Calculated properties

[r2SCAN+D3(BJ)] C4H11NO2 [P21/c], at 4.5 GPa: lattice constant a = 5.459 Å, b-axis lattice constant = 9.659 Å, D_calc = 1.595 g/cc, mean nearest-neighbour distance = 1.115 Å, minimum first-shell coordination distance d_min of C = 1.087 Å, maximum first-shell bond length around carbon = 1.522 Å; vs expt.: C4H11NO2 (P21/c): a = 6.086 Å (single crystal, 200 K, single-crystal X-ray diffraction, on the paper's own axes)